Calculated properties

## orthorhombic nickel silicide (NiSi) (Pmmn, #59), (100)-oriented surface, 17.7 Å thick film
optB88-vdW results
mean density of states in a window of roughly ±0.2 eV centred on EF: 0.306 states/eV per atom

## monoclinic In₂Ge₂O₇, (110)-oriented surface, 5.2 Å thick film
PBEsol results
computed band-gap energy: 1.65 eV
experimental value: bulk In2Ge2O7 (C2/m): band gap 4.43 eV

## rhombohedral Ga₄P₂AsSb (R3m, #160), tin atom occupying an antimony lattice site (Sn_Sb), substituted fraction x = 1/4
r2SCAN results
remark: doubtful: the moment doesn't fit the electron count, so bands are partly filled on this k-mesh
total spin moment ms of the cell: 0.556 μB
max. atomic spin moment ms: 0.057 μB

## trigonal GeSSe (P3m1, #156), two-dimensional structure, thickness of 2 layers
PBE+D3(BJ) results
cleaving energy: 0.38 J m⁻²

## trigonal InAl₂P₂As (P3m1, #156), neutral indium-on-arsenic antisite (In_As), supercell size: 54 atoms
PBEsol results
average nearest-neighbor outward relaxation at the defect site: 0.136 Å
maximum host-atom displacement: 0.159 Å

## ZnSnN2 (P-6m2)
PBE results
remark: doubtful
mean density of states in a window of roughly ±0.4 eV centred on EF: 0.106 states/eV per atom

## Ta₂BP, film, in (112̄0) orientation,, ca. 8 Å thick, in the ordered crystal's own setting, outermost B sites occupied by Al
WC results
work function: 4.74 eV

## rhombohedral Sb (R-3m), (11-20) surface, 10.9 Å film
PET-MAD-S 1.6 (machine-learned potential) results
surface energy σ: 0.63 J m⁻²

## insizwaite (PtBi₂), neutral platinum vacancy (V_Pt), supercell of 24 atoms, under bismuth-rich conditions
r2SCAN results
remark: doubtful: it includes the strain energy of another functional's geometry
formation energy: 1.10 eV

## monoclinic Ni-Al compound NiAl (C2/m, #12), (100)-oriented surface, 21.4 Å thick film
vdW-DF-C09 results
mean density of states in a window of roughly ±0.2 eV centred on EF: 0.565 states/eV per atom

## tetragonal LaCuOSe (P4/nmm, #129), (100)-oriented surface, 4.0 Å thick film
PBEsol results
average nearest-neighbor distance: 2.329 Å
z_max − z_min of the slab's atomic positions: 3.056 Å
shortest interatomic distance: 2.259 Å

## monoclinic SnPbSi₄Ge₆ (Pm, #6)
PBEsol results
mean density of states in a window of roughly ±0.4 eV centred on EF: 0.062 states/eV per atom

## Li-Pd-Sn compound LiPd₂Sn, film, in (110) orientation,, thickness ~9 Å, Zn replacing the outermost Sn atoms
PBE results
work function: 3.97 eV

## monoclinic Sc₂Sb₂S₃Te₃ (Cm, #8), two-dimensional structure, 1 layer thick
PBE+D3(BJ) results
ionization potential (IP): 5.09 eV

## Sr2NbPbO6 (P4/mmm)
PBE results
volume per atom: 15.4 Å3/atom

## wurtzite SiGe (P6₃mc, #186), (101̄0)-oriented surface, 10.2 Å thick hydrogen-passivated film
r2SCAN results
slab thickness between the outermost non-H nuclei: 7.816 Å
shortest distance between non-H atoms: 2.386 Å

## hexagonal aluminum nitride (AlN) (P6̄m2, #187), two-dimensional structure, 1 layer thick
HSE06@PBE results
computed minimum vertical band gap: 4.876 eV
experimental value: AlN (F-43m): smallest direct gap 5.93 eV (film, spectroscopic ellipsometry)

## ZrSSe (C2/m), sheet, 2 layers
PBE+D3(BJ) results
cleaving energy: 0.44 J m⁻²

## monoclinic cadmium manganese chloride (CdMnCl₄) (P2/m, #10), two-dimensional structure, thickness of 2 layers
LDA results
max. atomic spin moment ms: 4.301 μB

## rock-salt InN (Fm3̄m, #225), (001)-oriented surface, 4.7 Å thick film
optB88-vdW results
remark: doubtful
work function: 4.48 eV

## In₄Se₃S, cadmium atom occupying an indium lattice site (Cd_In) (site 4 of 4) in a sheet, doped with 6.25% cadmium
PBEsol results
remark: doubtful
ionization potential (IP): 5.82 eV

## Al3As2P (Cmc21)
r2SCAN+D3(BJ)-ATM results
E_f: -0.64 eV atom⁻¹

## WMoCuAl5 (P4/mmm), neutral Cu vacancy, 32-atom cell, from the pure elements
PET-OMAD-S (machine-learned potential) results
formation energy: 1.50 eV

## monoclinic ScBiSb₂Te₆ (Cm, #8)
PET-OMAD-S+D3(BJ) (machine-learned potential) results
incompressibility: 44 GPa